h-YMnO3 (P63cm): calculated and measured properties

Volume. In the lab it is 12.49 Å³/atom (diffraction), 12.52 Å³/atom (200 K, diffraction) and 12.37 Å³/atom (180 K, diffraction). Calculations give 13.16 Å³/atom with vdW-DF2, 12.07 Å³/atom with PBEsol, 12.35 Å³/atom with r2SCAN, 12.82 Å³/atom with revPBE, 12.08 Å³/atom with HSE06+D3, 12.64 Å³/atom with B3LYP, 12.93 Å³/atom with BLYP, 12.38 Å³/atom with revPBE+D3, 12.55 Å³/atom with PBE, 12.33 Å³/atom with HSE06, 12.73 Å³/atom with LAK, 11.67 Å³/atom with LDA, 12.33 Å³/atom with PBE0 and 12.31 Å³/atom with r2SCANh.

Static dielectric constant. Measurements give 20 (hexagonal, single crystal) and 12.5 (hexagonal ferroelectric, ceramic, 10 K, time-domain THz spectroscopy). Calculations give 18 with r2SCAN+U and HSE06.

Lattice constant c. Measurements give 11.387 Å (hexagonal, polycrystal, 298 K, X-ray diffraction), 11.426 Å (single crystal, powder X-ray diffraction of ground crystal) and 11.4 Å (hexagonal). Calculations give 11.38 Å with HSE06, 11.37 Å with r2SCAN0, 11.34 Å with LDA, 11.54 Å with BEEF-vdW, 11.48 Å with PBE+D3, 11.44 Å with r2SCAN, 11.45 Å with MS2, 11.32 Å with HSEsol, 11.5 Å with PBE, 11.43 Å with SCAN, 11.38 Å with PBE0, 11.56 Å with revPBE, 11.41 Å with PBEsol and 11.48 Å with rev-vdW-DF2.

Polarization. Experiment gives 5.6 μC/cm² (spontaneous polarisation, maximum value over temperature), 5.5 μC/cm² (spontaneous polarisation, hexagonal) and 6 μC/cm² (spontaneous polarisation, hexagonal, approximate). Calculations give 6.9 μC/cm² with r2SCAN+U.

Lattice constant a. Experiment gives 6.139 Å (293 K, diffraction), 6.136 Å (hexagonal, polycrystal, 298 K, X-ray diffraction), 6.135 Å (hexagonal, single crystal, 298 K, single-crystal X-ray diffraction) and 6.139 Å (single crystal, powder X-ray diffraction of ground crystal). Calculations give 6.217 Å with BLYP, 6.244 Å with vdW-DF2, 6.1 Å with r2SCAN+D4, 6.125 Å with HSE06, 6.09 Å with vdW-DF3-opt2, 6.053 Å with PBEsol, 6.099 Å with optB86b-vdW, 6.117 Å with r2SCAN, 6.093 Å with r2SCAN+rVV10, 6.099 Å with rev-vdW-DF2, 5.973 Å with LDA, 6.146 Å with PBE, 6.101 Å with MS2 and 6.124 Å with PBE0.

C11. Experiment gives 185 GPa (hexagonal, single crystal, 4 K, pulsed-echo ultrasound). Calculations give 228 GPa with r2SCAN+U and 228 GPa with r2SCAN+U and HSE06.